How well do first-principles methods describe Cs2Se3 (Cmc21)?

Volume: calculated: PET-MAD-S 1.6 (machine-learned potential) 38.9 Å³/atom; PET-OMat-S (machine-learned potential) 40.93 Å³/atom; PET-OMAD-S+D3(BJ) (machine-learned potential) 32.39 Å³/atom; PET-OMAD-S (machine-learned potential) 35.8 Å³/atom; r²SCAN 39.12 Å³/atom; PBEsol 35.98 Å³/atom; PBE 40.71 Å³/atom; r²SCANh 39.1 Å³/atom; r²SCAN+rVV10 37.03 Å³/atom; optB86b-vdW 36.45 Å³/atom; MACE-MPA-0 (machine-learned potential) 41.44 Å³/atom; LDA 33.22 Å³/atom; the RPA on the volume (on PBEsol's orbitals) 37.96 Å³/atom | expt.: 37.86 Å³/atom (diffraction)